Computed values

mBEEF predicts that a B-on-Ga substitution (BGa) in In3Ga2AlSb6 in P-4m2 (sublattice concentration 1/4) (remark: doubtful: it includes the strain energy of another functional's geometry) has a substitution energy of 2.09 eV.

PBEsol gives Mn substituting for V in NbVO5 in Pnma (1 in 4) a calculated gap between the highest occupied and lowest unoccupied levels of 0.552 eV.

PBEsol predicts that MnNi3 in R-3m has an atomic volume of 10.7 Å³/atom. Measurements on MnNi3 (Pm-3m) find a volume of 11.60 Å³/atom (diffraction).

LDA predicts that BaIr in R-3m (remark: doubtful: it includes the strain energy of another functional's geometry) has a formation energy of -0.10 eV atom⁻¹.

TASK predicts that a neutral Li vacancy (VLi) (next to 4 Li and 4 Tl) in Li3Tl in Fm-3m (supercell of 32 atoms) has a density of states within about 0.4 eV of the Fermi energy of 0.350 states/eV per atom.

GAM gives A15 Nb3Al in Pm-3n a density of states within about 0.4 eV of the Fermi energy of 1.309 states/eV per atom.

r²SCAN gives Si substituting for In in NaInSe2 in R-3m (1 in 7) a substitution energy of 2.09 eV.

SevenNet-0 (machine-learned potential) gives the (110) surface of V4CrMn3 in P4/mmm (4.0 Å film) a surface energy γ of 2.83 J/m^2.